- CuPd2Cr (Fmmm, #69): DFT-PBEsol (remark: doubtful: it relaxed to a cell whose proportions differ from the given one's by over 8%) magnetic moment 0.0 μB/atom
- NiSi (nickel monosilicide) (Pmmn, #59): MS-B86bl calculated band gap 0.0 eV [experiment: NiSi (Pnma): band gap = 0 eV (a metal, no gap)]
- chalcopyrite AgAlS2 (I-42d), +2% biaxial strain in the (100) plane: DFT-HSE06 volume 22 Å³/atom [experiment: unstrained AgAlS2 (I-42d): volume = 20.80 Å³/atom (diffraction)]
- In6AsSb5 (Pmm2, #25): DFT-PBEsol volume 34 Å³/atom